DFT results

| Compound | Space group | System | experiment | Theory | Remark | Result |
|---|---|---|---|---|---|---|
| TaZrSi2 | No. 47 | - | - | r²SCAN | - | DOS within ~0.2 eV of EF 0.459 states/eV per atom; mean Fermi speed 6.244 10⁵ m/s |
| delta′-dititanium nitride | - | - | - | WC | - | DOS within ~0.2 eV of EF 0.437 states/eV per atom |
| Mo2WHfN4 | No. 156 | under an applied pressure of 2.5 GPa | - | r²SCAN | - | DOS within ~0.2 eV of EF 0.343 states/eV per atom |
| CsCl-type indium monotelluride | - | - | - | PBE+D3(BJ) | doubtful | DOS within ~0.2 eV of EF 0.560 states/eV per atom; mean Fermi speed 7.902 10⁵ m/s |
| AlBaGe | No. 187 | biaxially strained by +0.75% in the (0001) plane | - | r²SCAN | - | DOS within ~0.2 eV of EF 0.481 states/eV per atom; mean Fermi speed 4.884 10⁵ m/s; strain energy per atom 1.108 meV per atom; mean in-plane normal stress in the tension-positive convention 0.905 GPa |
| Zn4Ag2AuPt | No. 47 | with the lattice vectors of PtAuCu2Zn4 | - | GGA-PBE | - | DOS within ~0.2 eV of EF 0.270 states/eV per atom |
| GeSc2Te4 | No. 160 | - | - | LDA | - | DOS within ~0.2 eV of EF 0.230 states/eV per atom |
| ZrHfSi2 | No. 65 | - | - | GGA-PBEsol | - | DOS within ~0.2 eV of EF 0.477 states/eV per atom; mean Fermi speed 4.361 10⁵ m/s |
| VNb2Mo3S12 | - | two-dimensional structure, biaxial strain ε∥ = +1.5% | - | GFN1-xTB (tight binding) | - | DOS within ~0.2 eV of EF 0.871 states/eV per atom; strain energy per atom 3.933 meV per atom; mean in-plane stress (σxx + σyy)/2 (negative in compression) 1.238 N/m |
| Hf4N3 | No. 139 | - | - | PW91 | - | DOS within ~0.2 eV of EF 0.425 states/eV per atom |
| delta2-molybdenum mononitride | - | ε_[11-20] = +1%, uniaxial | - | vdW-DF-cx | - | DOS within ~0.2 eV of EF 0.468 states/eV per atom; mean Fermi speed 6.906 10⁵ m/s |
| PbGe | F-43m | - | - | GGA-PBE | - | DOS within ~0.2 eV of EF 0.165 states/eV per atom; mean Fermi speed 8.111 10⁵ m/s |
| Pd6LiNa | No. 12 | - | - | r²SCAN | - | DOS within ~0.2 eV of EF 1.075 states/eV per atom |
| nickel | - | - | shear modulus = 75.8 GPa (293 K), Young's modulus = 207 GPa (fcc, average), C11 = 248.1 GPa (single crystal, 300 K) | r²SCAN | - | DOS within ~0.2 eV of EF 1.298 states/eV per atom; mean Fermi speed 3.389 10⁵ m/s; degree of spin polarisation around EF -78.08 %; GH 105.7 GPa; Young's modulus (Voigt–Reuss–Hill average) 272.3 GPa; C11 302.8 GPa |
| ReMoTe4 | No. 187 | under an applied pressure of 2 GPa | - | optB88-vdW | - | DOS within ~0.2 eV of EF 0.661 states/eV per atom |
| Hf3Ti2N5 | R-3m | - | - | rSCAN | - | DOS within ~0.2 eV of EF 0.371 states/eV per atom |
| VTaN2 | No. 187 | under an applied pressure of 6 GPa | - | SCAN | - | DOS within ~0.2 eV of EF 0.063 states/eV per atom |
| β-nickel diarsenide | - | - | - | WC | - | DOS within ~0.2 eV of EF 0.408 states/eV per atom |
| body-centered cubic ruthenium | - | - | - | revPBE | - | DOS within ~0.2 eV of EF 2.086 states/eV per atom; mean Fermi speed 3.516 10⁵ m/s |
| SnGe | No. 194 | - | - | GGA-PBE | doubtful | DOS within ~0.2 eV of EF 0.492 states/eV per atom |
| NiBaS2 | No. 129 | ε_[001] = +2%, uniaxial | - | WC | - | DOS within ~0.2 eV of EF 0.488 states/eV per atom; strain energy per atom 3.065 meV per atom; σ (uniaxial, tension positive) 2.204 GPa |
| B2 nickel monoaluminide | - | under an applied pressure of 12 GPa | - | GGA-PBE | - | DOS within ~0.2 eV of EF 0.387 states/eV per atom; mean Fermi speed 7.649 10⁵ m/s |
| VTiGe2 | No. 47 | - | - | GGA-PBEsol | - | DOS within ~0.2 eV of EF 0.715 states/eV per atom |
| Ta2NbC3 | No. 189 | under an applied pressure of 10 GPa | - | r²SCAN | - | DOS within ~0.2 eV of EF 0.759 states/eV per atom |